Simulation summary

We ran PBE0 on KTaO3 (Pm-3m) and found that its elastic constant C33 is 468 GPa, its elastic constant C44 is 110 GPa and its elastic constant C66 is 110 GPa. In the lab, it shows a C44 of 99 GPa (cubic perovskite, single crystal, Brillouin scattering).
We ran r2SCAN+D4 on B33 NiZr (Cmcm) and found that its longitudinal speed of sound is 5.15 km/s, its transverse speed of sound is 2.27 km/s and its Debye temperature is 293 K. As measured, it has a Debye temperature of 270 K (CrB type).
We ran LDA on perovskite potassium copper fluoride (I4/mcm) and found that its volume is 12.0 Å³ per atom. In experiments on it, the volume is 13.48 Å³/atom (diffraction).
We ran r2SCANh on Na3WO4Cl (P4/nmm) and found that its calculated band gap is 6.16 eV.
We ran revPBE on CeRu2Si2 (I4/mmm) and found that its lattice constant a is 4.215 Å and its lattice constant c is 9.756 Å. In the lab, it shows a = 4.192, c = 9.78 Å (ThCr2Si2 type).
We ran r2SCAN+D4 on Eu3S4 (I-43d) and found that its volume is 22.3 Å³ per atom. In the lab, Eu3S4 (I-43d) shows a volume of 22.14 Å³/atom (diffraction).
We ran vdW-DF-cx on stannite-type copper cobalt tin sulfide (remark: in its own antiferromagnetic order) and found that its magnetic moment is 0.00 μB per atom.
We ran HISS on tetragonal thallium indium ditelluride (cell and ions relaxed in r2SCAN+rVV10) and found that its calculated least direct gap is 1.19 eV.
When Cr5Ge3 (I4/mcm) is calculated with PBE, the lattice constant a is 9.378 Å and the lattice constant c is 4.750 Å. In the lab, Cr5Ge3 (I4/mcm) shows a = 9.41, c = 4.783 Å (D8_m (W5Si3 type)).
When B2 CoHf is calculated with BLYP, the volume is 16.4 Å³ per atom. Experimentally, it has a volume of 15.84 Å³/atom (diffraction).
We ran revTPSS on Nb₃Se₅Cl₇ (P2₁/m) (remark: it relaxed far from the starting structure) and found that its formation energy is -1.04 eV per atom.
When C15 lanthanum dialuminide is calculated with r2SCAN+D3, the volume is 22.0 Å³ per atom.
We ran r²SCAN on Ce3Ga3Ge2O10S3 (P-62c) and found that its magnetic moment is 0.14 μB per atom.
We ran LDA on β-lithium gallate and found that its volume is 10.3 Å³ per atom. Experiment gives LiGaO2 (Pna21) a volume of 10.75 Å³/atom (diffraction).
We ran r2SCAN+D3 on hexagonal close-packed rhenium and found that its volume is 14.6 Å³ per atom. In the lab, it shows a volume of 14.71 Å³/atom (diffraction).
We ran PBEsol on orthorhombic aluminum tungstate and found that its lattice constant a is 12.676 Å, its lattice constant b is 9.092 Å and its lattice constant c is 9.182 Å.
When Tl2TeI6 (P21/c) (on the r2SCAN+rVV10 structure) is calculated with HISS, the calculated least direct gap is 2.34 eV. Experiment gives it an optical gap of 1.47 eV (optical).
We ran vdW-DF3-opt2 on gold(III) chloride (P2₁/c) and found that its lattice constant a is 6.386 Å, its lattice constant b is 10.952 Å, its lattice constant c is 6.435 Å and its cell angle β is 113.97 degrees. Experiment gives it a = 6.57, b = 11.04, c = 6.44 Å (X-ray cell quoted from Acta Cryst. 11, on the paper's own axes).
When AlB2-type zirconium diboride is calculated with revTPSS, the lattice constant a is 3.161 Å and the lattice constant c is 3.515 Å. Measurements on it find a = 3.165, c = 3.52 Å (diffraction).
When Ir₂Lu (Fd3̄m) is calculated with optB88-vdW, the formation energy is -0.84 eV per atom.
When Zn₂Te₃O₈ (C2/c) is calculated with r2SCAN0, the electronic permittivity is 3.63.
We ran PBE0 on L12 Fe3Pt (Pm-3m) and found that its lattice constant a is 3.777 Å. As measured, it has a = 3.727 Å.
When ZnSeO3 (Pbca) is calculated with PBE0, the calculated band gap is 6.52 eV.
We ran LAK on A15 AuZr₃ (Pm3̄n) and found that its formation energy is -0.28 eV per atom.